Simulation summary

PET-OMAD-S (machine-learned potential) predicts that CaZn2Ga (R-3m) has an elastic constant C44 of 26.04 GPa, a Poisson's ratio (Hill average) of 0.242, a longitudinal speed of sound in a polycrystal of 4.249 km/s, a transverse speed of sound in a polycrystal of 2.480 km/s and an elastic Debye temperature of 301.9 K. HSE06+D3(BJ) predicts that NbMo3Se7Te (P3m1) has a density of states within about 0.4 eV of the Fermi level of 0.199 states/eV per atom. MACE-MPA-0 (machine-learned potential) predicts that Ba3SrTaNbO9 (P3m1) has a volume of 16.2 Å³/atom. N12-SX gives C11H7N (P21) (at 3 GPa) a calculated band gap of 3.20 eV. G0W0+BSE predicts that Cs3AlF6 (I4/m) has a binding energy of the lowest direct exciton of 1.269 eV and a refractive index at 589 nm with excitons of 1.479. LDA predicts that TaNi (Pm-3m) has a volume of 13.7 Å³/atom. v2-sregTM predicts that PtNiCoTa (F-43m) has a calculated band gap of 0.00 eV. optB88-vdW predicts that VTaSi6C8 (Pm) (uniaxial strain ∥ [100]: +1.5%) has a magnetic moment of 0.06 μB/atom. OFR2 predicts that SnIr (R-3m) has a volume of 17.7 Å³/atom. In the lab, SnIr (P63/mmc) shows a volume of 19.05 Å³/atom (diffraction). LDA gives Sn3Al3Rh4Ir2 (Pmmm) a density of states within about 0.4 eV of the Fermi level of 0.416 states/eV per atom. HSE06+D3 gives CH5NS2 (Pc) (at a pressure of 4 GPa) a calculated smallest direct gap of 2.312 eV. r2SCAN+D3(BJ) gives C2CuN2Se2 (C2/m) (at a pressure of 0.5 GPa) a spin polarisation near the Fermi level of -13.43 %. AK13 predicts that B7NAs6 (I-4m2) has an electron effective mass of 0.40 m_e. MACE-MPA-0 (machine-learned potential) gives Al4Ga2P3As3 (P3m1) a shear modulus (Hill average) of 37.26 GPa, a Young's modulus (Hill average) of 97.34 GPa, an elastic constant C11 of 133.2 GPa, an elastic constant C12 of 64.30 GPa, an elastic constant C13 of 47.38 GPa and an elastic constant C33 of 170.3 GPa. r2SCAN+D3(BJ) gives C2H7N3O2 (P-1) (-2.4% biaxial strain in the (010) plane) an energy relative to the unstrained cell of 0.947 meV/atom and a mean in-plane stress, positive in tension of -0.875 GPa. r²SCAN gives MoCrNb4B4 (P4/m) (using the Nb4CrCuB4 cell parameters) an elastic constant C33 of 528.1 GPa, an elastic constant C44 of 234.1 GPa, a Poisson's ratio (Hill average) of 0.218, a longitudinal speed of sound in a polycrystal of 8.535 km/s, a transverse speed of sound in a polycrystal of 5.126 km/s and an elastic Debye temperature of 749.3 K.